Formula, Space group, System, Theory, Remark, Result, experimental value
InGaGe, P63/mmc, lattice fixed to that of InAlGe, PBE+D3, doubtful, mean density of states in a window of roughly ±0.2 eV centred on E_F 0.382 states/eV per atom, -
antifluorite Mg2Sn, Fm-3m, at 0.5 GPa, LDA, -, mean density of states in a window of roughly ±0.2 eV centred on E_F 0.070 states/eV per atom, -
Cu3Ag3Sn2, P4mm, "(001) biaxial strain, ε = -3%", GGA-PBE, -, mean density of states in a window of roughly ±0.2 eV centred on E_F 0.285 states/eV per atom; strain energy 6.654 meV per atom; avg. in-plane stress (+ = tension) -2.011 GPa, -
GeSi3C3Sn, P3m1, "biaxially strained by +2.4% in the (11-20) plane, cell otherwise fixed", LDA, -, mean density of states in a window of roughly ±0.2 eV centred on E_F 0.140 states/eV per atom; strain energy 17.96 meV per atom; avg. in-plane stress (+ = tension) 8.404 GPa, -
CoRu3Si4, Pm, at a pressure of 6 GPa, GGA-PBE, -, mean density of states in a window of roughly ±0.2 eV centred on E_F 0.597 states/eV per atom; spin polarization near E_F -0.24 %; maximum site-projected spin moment 0.446 μ_B, -
Cu2CdSnO4, P-3m1, "(11-20) biaxial strain, ε = +0.8%", GGA-PBE, "doubtful: the average over energy may be far from the value at the Fermi level itself, and can even change the other way", mean density of states in a window of roughly ±0.2 eV centred on E_F 0.613 states/eV per atom, -
HfTiC, R3m, "biaxially strained by +1% in the (0001) plane, cell otherwise fixed", GGA-PBE, -, mean density of states in a window of roughly ±0.2 eV centred on E_F 0.625 states/eV per atom; ⟨v_F⟩ 3.129 10⁵ m/s; strain energy 3.353 meV per atom; avg. in-plane stress (+ = tension) 3.636 GPa, -
TaNbN2, P-6m2, "(0001) biaxial strain, ε = +1.5%", rev-vdW-DF2, -, mean density of states in a window of roughly ±0.2 eV centred on E_F 0.200 states/eV per atom; ⟨v_F⟩ 4.766 10⁵ m/s, -
Pt3Ni3As2, P-4m2, -, LDA, -, mean density of states in a window of roughly ±0.2 eV centred on E_F 1.017 states/eV per atom, -
Ca6MgTl, R-3m, "(0001) biaxial strain, ε = +3%", r²SCAN, -, mean density of states in a window of roughly ±0.2 eV centred on E_F 0.683 states/eV per atom; strain energy 9.813 meV per atom; avg. in-plane stress (+ = tension) 1.519 GPa, -
BaCaNb2O6, P4/mmm, +2.25% [100] uniaxial strain, r²SCAN, -, mean density of states in a window of roughly ±0.2 eV centred on E_F 0.251 states/eV per atom; strain energy 5.196 meV per atom; stress along the uniaxial loading direction (positive for tension) 5.776 GPa, -
Zn2PH, P-6m2, at 6 GPa, AM05, -, mean density of states in a window of roughly ±0.2 eV centred on E_F 0.062 states/eV per atom, -
ZrTiN2, R-3m, +2% biaxial strain in the (0001) plane, LDA (VWN), -, mean density of states in a window of roughly ±0.2 eV centred on E_F 0.404 states/eV per atom, -
body-centered cubic Nb, -, -, WC, -, mean density of states in a window of roughly ±0.2 eV centred on E_F 1.505 states/eV per atom; ⟨v_F⟩ 5.641 10⁵ m/s; directionally averaged bare plasma frequency 9.368 eV; direction-averaged resistivity scaling figure of merit (ρ_0λ) 3.854 10⁻¹⁶ Ω m², "plasma energy = 7.91 eV (from infrared Drude fit, optical), product of resistivity and mean free path = 3.7 10⁻¹⁶ Ω m² (the empirical constant of Goodman and Kuhn)"
Al2Sn, I4/mmm, -, rev-vdW-DF2, doubtful: it relaxed to a cell whose proportions differ from the given one's by over 8%, mean density of states in a window of roughly ±0.2 eV centred on E_F 0.467 states/eV per atom; ⟨v_F⟩ 12.20 10⁵ m/s; G_VRH 6.60 GPa; Hill Young's modulus E_H 18.97 GPa; C11 67.39 GPa; C12 38.91 GPa, -
HfTaSiGe, Pmm2, -, GGA-PBE, -, mean density of states in a window of roughly ±0.2 eV centred on E_F 0.469 states/eV per atom, -
Pd4SiGe3, Pm, lattice fixed to that of Ni4SiGe3, LDA, -, mean density of states in a window of roughly ±0.2 eV centred on E_F 0.234 states/eV per atom, -
orthorhombic NiGe, Pnma, -, LDA, -, mean density of states in a window of roughly ±0.2 eV centred on E_F 0.275 states/eV per atom, -
MnFePt2, I-4m2, -, r2SCAN+rVV10, -, mean density of states in a window of roughly ±0.2 eV centred on E_F 0.462 states/eV per atom; ⟨v_F⟩ 4.657 10⁵ m/s; spin polarization near E_F 39.25 %; maximum site-projected spin moment 3.926 μ_B, -
NbZrGeO6, P3m1, -, MS2, -, mean density of states in a window of roughly ±0.2 eV centred on E_F 0.291 states/eV per atom, -
InSb, Pmmn, -, GGA-PBEsol, -, mean density of states in a window of roughly ±0.2 eV centred on E_F 0.432 states/eV per atom; ⟨v_F⟩ 10.03 10⁵ m/s, -
RuVO4, Cmmm, +1.5% biaxial strain in the (001) plane, BLYP, -, mean density of states in a window of roughly ±0.2 eV centred on E_F 0.537 states/eV per atom, -
PbSi3, P-4m2, -, r²SCAN, -, mean density of states in a window of roughly ±0.2 eV centred on E_F 0.039 states/eV per atom, -
Co2PtAl, Pmmm, -1.6% biaxial strain in the (100) plane, GGA-PBE, -, mean density of states in a window of roughly ±0.2 eV centred on E_F 1.145 states/eV per atom; ⟨v_F⟩ 2.324 10⁵ m/s; spin polarization near E_F -64.66 %; maximum site-projected spin moment 1.179 μ_B, -
CdSnHg2Se4, Pmmm, lattice fixed to that of CdSnHg2S4, WC, -, mean density of states in a window of roughly ±0.2 eV centred on E_F 0.181 states/eV per atom, -
La2Mn3AuSi4, P-4m2, "(001) biaxial strain, ε = +1.5%", LDA, doubtful, mean density of states in a window of roughly ±0.2 eV centred on E_F 0.886 states/eV per atom; maximum site-projected spin moment 2.622 μ_B; strain energy 2.984 meV per atom, -
rutile CrO2, P42/mnm, "(110) biaxial strain, ε = -0.8%", GGA-PBE, -, mean density of states in a window of roughly ±0.2 eV centred on E_F 0.215 states/eV per atom; spin polarization near E_F 100 %; maximum site-projected spin moment 2.244 μ_B, -
NiSi, Pnma, lattice fixed to that of NiGe, PW91, -, mean density of states in a window of roughly ±0.2 eV centred on E_F 0.347 states/eV per atom, -
ZrCu2Al, Fm-3m, lattice fixed to that of ZrCu2Cd, MS2, -, mean density of states in a window of roughly ±0.2 eV centred on E_F 0.324 states/eV per atom; ⟨v_F⟩ 7.099 10⁵ m/s, -
HfZr3N4, Cmmm, "(010) biaxial strain, ε = +0.8%", GGA-PBEsol, -, mean density of states in a window of roughly ±0.2 eV centred on E_F 0.324 states/eV per atom; strain energy 3.114 meV per atom; avg. in-plane stress (+ = tension) 5.112 GPa, -
SbB3N4, P-6m2, -, rev-vdW-DF2, -, mean density of states in a window of roughly ±0.2 eV centred on E_F 0.304 states/eV per atom, -
BaFe2S4, I4/m, -, AM05, "doubtful: the average over energy may be far from the value at the Fermi level itself, and can even change the other way", mean density of states in a window of roughly ±0.2 eV centred on E_F 0.676 states/eV per atom, -